r²SCAN gives Hf2Ge in I4/mcm (-0.5% uniaxial strain along [110]) (remark: without LO-TO splitting) a highest phonon wavenumber at q = 0 (without LO–TO splitting) of 251 1/cm.
MACE-MPA-0+D3(BJ) (machine-learned potential) gives NiBa₃O₄ in R-3c, No. 167 (under uniaxial strain of +2.4% in the [11-20] direction, other dimensions fixed) (remark: without LO-TO splitting) a highest phonon wavenumber at q = 0 (without LO–TO splitting) of 458 1/cm.
PBEsol predicts that A15 AuV₃ (under biaxial strain of +1.6% in the (110) plane, other dimensions fixed) (remark: without LO-TO splitting) has a highest phonon wavenumber at q = 0 (without LO–TO splitting) of 224 1/cm.
HSE06+D3(BJ) gives TiTe₂ in R3m, No. 160 (remark: without LO-TO splitting) a highest phonon wavenumber at q = 0 (without LO–TO splitting) of 311 1/cm.
PBEsol predicts that ZnPt₂La₂ in Immm, No. 71 (remark: without LO-TO splitting) has a highest phonon wavenumber at q = 0 (without LO–TO splitting) of 181 1/cm.
GAM predicts that CoYH₆ in R-3m, No. 166 (remark: without LO-TO splitting) has a highest phonon wavenumber at q = 0 (without LO–TO splitting) of 1871 1/cm.
MEAM (force field) gives L12 AlPt₃ ((110) plane strained biaxially by -0.8%) (remark: without LO-TO splitting) a highest phonon wavenumber at q = 0 (without LO–TO splitting) of 372 1/cm.
r²SCAN gives TaNbV3 in Cm (remark: without LO-TO splitting) a highest phonon wavenumber at q = 0 (without LO–TO splitting) of 226 1/cm.
Stillinger-Weber (force field) predicts that Cd2HgSe3 in Cc (+1.5% biaxial strain in the (001) plane) (remark: without LO-TO splitting) has a highest phonon wavenumber at q = 0 (without LO–TO splitting) of 246 1/cm.
r²SCAN gives BiAgLi₂I₆ in R3, No. 146 (remark: without LO-TO splitting) a highest phonon wavenumber at q = 0 (without LO–TO splitting) of 199 1/cm.
r²SCAN gives AgSb₃O₆ in P2/m, No. 10 (remark: without LO-TO splitting) a highest phonon wavenumber at q = 0 (without LO–TO splitting) of 670 1/cm.
PET-OMat-S (machine-learned potential) predicts that MoCs₂F₅ in P4/mmm, No. 123 ((001) plane strained biaxially by +0.75%) (remark: not the ground state; without LO-TO splitting) has a highest phonon wavenumber at q = 0 (without LO–TO splitting) of 503 1/cm.
PBEsol predicts that Al₂ScB₂N₅ in Imm2, No. 44 (lattice fixed to that of GaAl₂B₂N₅) (remark: without LO-TO splitting) has a highest phonon wavenumber at q = 0 (without LO–TO splitting) of 972 1/cm.
SevenNet-0 (machine-learned potential) gives Cu₂LaCaAs₂ in P-3m1, No. 164 (lattice fixed to that of CaLaPd₂As₂) (remark: without LO-TO splitting) a highest phonon wavenumber at q = 0 (without LO–TO splitting) of 139 1/cm.
PBEsol predicts that Sr2SnGaSi in Pm (remark: without LO-TO splitting) has a highest phonon wavenumber at q = 0 (without LO–TO splitting) of 340 1/cm.
PBEsol predicts that δ-TiN ((111) plane strained biaxially by -1%) (remark: without LO-TO splitting) has a highest phonon wavenumber at q = 0 (without LO–TO splitting) of 551 1/cm.
MACE-MPA-0 (machine-learned potential) gives AuFe₄Zr in F-43m, No. 216 ((001) plane strained biaxially by -0.5%) (remark: without LO-TO splitting) a highest phonon wavenumber at q = 0 (without LO–TO splitting) of 222 1/cm.
PBEsol predicts that Rb3SbTe3 in R3m (remark: without LO-TO splitting) has a highest phonon wavenumber at q = 0 (without LO–TO splitting) of 165 1/cm.
PET-MAD-S 1.6 (machine-learned potential) gives ZrHfCa₂SbP₃ in Pm, No. 6 ((001) plane strained biaxially by +0.5%) (remark: without LO-TO splitting) a highest phonon wavenumber at q = 0 (without LO–TO splitting) of 309 1/cm.
PBEsol predicts that ScRbK₂I₆ in R3, No. 146 (remark: without LO-TO splitting) has a highest phonon wavenumber at q = 0 (without LO–TO splitting) of 200 1/cm.
PET-OMat-S (machine-learned potential) predicts that Al₃Rh₂Nb in P4/mmm, No. 123 ((001) plane strained biaxially by +2%) (remark: without LO-TO splitting) has a highest phonon wavenumber at q = 0 (without LO–TO splitting) of 364 1/cm.
rev-vdW-DF2 predicts that 2H-WSe₂ in P6₃/mmc, No. 194 (shear strain of +2.25% between the [1-100] and [11-20] directions) (remark: without LO-TO splitting) has a highest phonon wavenumber at q = 0 (without LO–TO splitting) of 299 1/cm. When unstrained WSe2 (P63/mmc) is measured, the highest zone-centre phonon is 310 cm⁻¹ (resonant Raman scattering).
r²SCAN gives Pt₅TiP in P4/mmm, No. 123 (shear strain of +0.75% between the [110] and [001] directions) (remark: without LO-TO splitting) a highest phonon wavenumber at q = 0 (without LO–TO splitting) of 345 1/cm.
r²SCAN gives CsOsF6 in R-3 (+3% uniaxial strain along [1-100], other dimensions held) (remark: without LO-TO splitting) a highest phonon wavenumber at q = 0 (without LO–TO splitting) of 672 1/cm.